DFT results

formula, symmetry, case, method, remark, result, measured
BaCdO₂(001) slab, Pnma, t_film = 11.9 Å, GGA-PBEsol, -, calculated direct band gap 1.517 eV, -
CsAuSe₃, C2/c, -, GGA-PBEsol, -, calculated direct band gap 1.035 eV, -
β-TeI, C2/m, "sheet, 1 layer", HSE06+D3(BJ), -, calculated direct band gap 1.896 eV; orientationally averaged effective hole mass (harmonic average) 0.584 m_0, "bulk TeI (P-1): band gap = 1.1 eV (300 K, thermal activation)"
KNaZnO₂(001) slab, C2/c, t_film = 8.9 Å, r2SCAN+rVV10, -, calculated direct band gap 2.125 eV, -
Hg₃Zn₂Te₅(100) slab, C2, t_film = 20.0 Å, HISS, -, calculated direct band gap 1.635 eV, -
Cd₅S₄Se, I4̄, -, r²SCAN, -, calculated direct band gap 1.428 eV, -
scandium tribromide, R3̄, "sheet, 2L", HSE06+D3, -, calculated direct band gap 4.520 eV, "bulk ScBr3 (R-3): optical gap = 3.5 eV (p to d band edge, approximate, optical absorption)"
RbKCd2As2, P-3m1, "(11-20) surface, 4.5 Å film", HSE, -, calculated direct band gap 1.820 eV, -
Fr₂TeS₂(110) slab, Cmc2₁, t_film = 12.8 Å, HSE, -, calculated direct band gap 2.464 eV, -
K₄AgCl₅(100) slab, I4, t_film = 14.3 Å, HLE17, -, calculated direct band gap 4.983 eV, -
GaAl₄As₂Sb₃, Cm, -, HISS+SOC, -, calculated direct band gap 1.552 eV, -
Ba2CaAg2S4, C2/m, "(010) surface, 4.0 Å film", HSE, -, calculated direct band gap 2.690 eV, -
monoclinic NaSbS2, C2/c, -, HSEsol, -, calculated direct band gap 1.547 eV, "NaSbS2 (alloy, Fm-3m): smallest direct gap = 2.0 eV (film, optical absorption)"
Hf3TiS4Se4, Pm, "sheet, 2 layers", HSE06+D3, -, calculated direct band gap 1.077 eV, -
BaHfP₂(112̄0) slab, R3̄m, t_film = 3.9 Å, HSE12, -, calculated direct band gap 1.991 eV, -
K₂TlCl₃(001) slab, Immm, t_film = 20.0 Å, r2SCAN+D3(BJ)-ATM, -, calculated direct band gap 4.277 eV, -
Ca4N2BrI, R-3m, "(11-20) surface, 9.3 Å film", GGA-PBEsol, -, calculated direct band gap 1.203 eV, -
Ga₄SeS₃, C2/m, -, PBEsol+D3(BJ), -, calculated direct band gap 1.398 eV, -
YInSe₃, P2₁/m, -, rSCAN, -, calculated direct band gap 1.711 eV, -
CaGeSeO₆(112̄0) slab, P312, t_film = 7.3 Å, GGA-PBEsol, -, calculated direct band gap 2.009 eV, -
KBH4, P42/nmc, "(100) surface, 4.6 Å film", HISS, -, calculated direct band gap 7.205 eV, -
YTlGeBr6, P312, "(11-20) surface, 3.6 Å film", LDA, doubtful: the cell's symmetry or starting geometry may have kept it from a lower structure, calculated direct band gap 2.741 eV, -
Hf₂N₂Se(112̄0) slab, P6₃/mmc, t_film = 7.2 Å, HSE, -, calculated direct band gap 2.466 eV, -
Y₄N₂S₂Se(010) slab, C2/m, t_film = 3.8 Å, HSE, -, calculated direct band gap 3.158 eV, -
CaPtH₄, -, "(001) film, approximately 10 Å thick, indexed in the unit cell of the ordered structure", r²SCAN, -, calculated direct band gap 1.895 eV, -
YS2, P21/c, "(001) surface, 3.9 Å film", r²SCAN, -, calculated direct band gap 2.966 eV, -
Cs₂RbGaF₆(110) slab, Fm3̄m, t_film = 9.7 Å, r²SCAN, -, calculated direct band gap 6.053 eV, -
CaAg₂TeSe₄(110) slab, Imma, t_film = 8.5 Å, r²SCAN, -, calculated direct band gap 0.341 eV, -
KHBr₂(112̄0) slab, P6₃/mmc, t_film = 10.2 Å, r²SCAN, -, calculated direct band gap 5.236 eV, -
LiLuTe₂(112̄0) slab, R3̄m, t_film = 6.3 Å, HISS+SOC, -, calculated direct band gap 1.668 eV, -
Cu2ZnBr4, I-42m, "(101) surface, 14.9 Å film", HSEsol, -, calculated direct band gap 3.008 eV, -
InAuZrTe₃(010) slab, P2₁/m, t_film = 4.1 Å, HSE, -, calculated direct band gap 1.785 eV, -